{"compound": "C4HfSn2Ti", "space_group": "P3m1", "system": "-2% biaxial strain parallel to (11-20)", "method": "DD-RSH-CAM+SOC", "calculated lowest direct bandgap [eV]": 2.020}
{"compound": "Ba2BiO6Sb", "space_group": "C2/m", "system": "uniaxial [100] strain of +3%", "method": "M06-SX", "calculated lowest direct bandgap [eV]": 4.330}
{"compound": "Al2B2GaN5", "space_group": "Cm", "system": "+5.4% [001]/[010] shear strain", "method": "optB88-vdW", "calculated lowest direct bandgap [eV]": 3.252}
{"compound": "GeMgRb2Te4", "space_group": "I-42m", "system": "+1.6% biaxial strain parallel to (100)", "method": "B3LYP", "calculated lowest direct bandgap [eV]": 2.115}
{"compound": "zinc-blende MgSe", "space_group": "F-43m", "system": "+2.25% biaxial strain in the (111) plane", "method": "hybrid DFT (HSE06)", "calculated lowest direct bandgap [eV]": 3.344, "total energy per atom referenced to zero strain [meV atom⁻¹]": 7.252, "average in-plane stress (tensile positive) [GPa]": 1.966, "measured": "unstrained MgSe (zincblende, F-43m): band gap 4.0 eV"}
{"compound": "O4PtSe", "space_group": "I-4", "system": "with the lattice vectors of PtSO4", "method": "M06-SX", "calculated lowest direct bandgap [eV]": 4.009}
{"compound": "HfS6Ti2", "space_group": "P-31m", "method": "HSE06+D3(BJ)", "calculated lowest direct bandgap [eV]": 1.433}
{"compound": "HfMgN2", "space_group": "R-3m", "method": "GLLB-SC", "calculated lowest direct bandgap [eV]": 3.820}
{"compound": "InN2Sc", "space_group": "R-3m", "method": "DD-RSH-CAM", "calculated lowest direct bandgap [eV]": 3.534}
{"compound": "AsGa4P3", "space_group": "P3m1", "system": "+1% biaxial strain parallel to (11-20)", "method": "hybrid DFT (HSE06)", "calculated lowest direct bandgap [eV]": 1.785}
{"compound": "zinc-blende CdTe", "space_group": "F-43m", "system": "-1% biaxial strain in the (110) plane", "method": "DD-RSH-CAM", "calculated lowest direct bandgap [eV]": 1.722, "measured": "unstrained CdTe (F-43m): band gap 1.44 eV"}
{"compound": "post-perovskite GeMgO3", "space_group": "Cmcm", "system": "-1% biaxial strain parallel to (100)", "method": "DFT (PBEsol)", "calculated lowest direct bandgap [eV]": 2.907, "measured": "unstrained GeMgO3 (Pbca): optical gap 5.68 eV (polycrystal, 295 K, diffuse reflectance)"}